Computed values

We ran r2SCAN meta-GGA on Y2InGaO6 (space group P-6m2) (remark: doubtful: it includes the strain energy of another functional's geometry) and found that its formation energy from the elements is -2.94 eV per atom.
We ran rev-vdW-DF2 on In3NSb2 (space group No. 71) and found that its formation energy from the elements is 0.16 eV per atom.
We ran DFT-LDA on Hg6PAs (space group No. 187) (remark: doubtful: it includes the strain energy of another functional's geometry) and found that its formation energy from the elements is 0.37 eV per atom.
We ran WC on Sn2InAg (space group No. 187) and found that its formation energy from the elements is 0.04 eV per atom.
We ran DFT-LDA on ZnCdO2 (space group No. 26) (P1 atomic arrangement with 67% mixed pairs) (remark: doubtful: it includes the strain energy of another functional's geometry) and found that its formation energy from the elements is -1.41 eV per atom.
We ran rev-vdW-DF2 on Sn4SSe3 (space group No. 6) and found that its formation energy from the elements is -0.50 eV per atom.
We ran revPBE on Pb2ZrHfO6 (space group Fm-3m) (remark: doubtful: it includes the strain energy of another functional's geometry) and found that its formation energy from the elements is -2.29 eV per atom.
When Ga2SeS (space group P3m1) is calculated with MACE-MPA-0+D3(BJ) (machine-learned potential), the formation energy from the elements is -0.66 eV per atom.
We ran SCAN on a sheet of Bi2Se3 and found that its formation energy from the elements is -0.30 eV per atom.
When PbTiSr2O6 (space group No. 123) is calculated with r2SCAN meta-GGA (remark: doubtful: it includes the strain energy of another functional's geometry), the formation energy from the elements is -2.59 eV per atom.
When SnO2 (space group C2/c) is calculated with WC (remark: doubtful: it includes the strain energy of another functional's geometry), the formation energy from the elements is -1.39 eV per atom. In experiments on SnO2 (tetragonal, P42/mnm), the formation enthalpy is -577.63 kJ/mol (298 K).
When ZrSi3C2Ge2 (space group No. 156) is calculated with GGA-PBE (remark: doubtful: it includes the strain energy of another functional's geometry), the formation energy from the elements is 0.07 eV per atom.
We ran AM05 on SiGeO4 (space group P-421m) and found that its formation energy from the elements is -2.18 eV per atom.
When GaInNSb (space group No. 17) is calculated with PW91 (remark: doubtful: it includes the strain energy of another functional's geometry), the formation energy from the elements is 0.19 eV per atom.
We ran GGA-PBE on HGaO2 (space group No. 198) and found that its formation energy from the elements is -1.43 eV per atom. Experiment gives HGaO2 (Pnma) a formation enthalpy of -705.1 kJ/mol (powder, from solubility measurements and heat-capacity entropy).
We ran PET-MAD-S 1.6 (machine-learned potential) on HfSi2CGe2 (space group No. 156) and found that its formation energy from the elements is -0.05 eV per atom.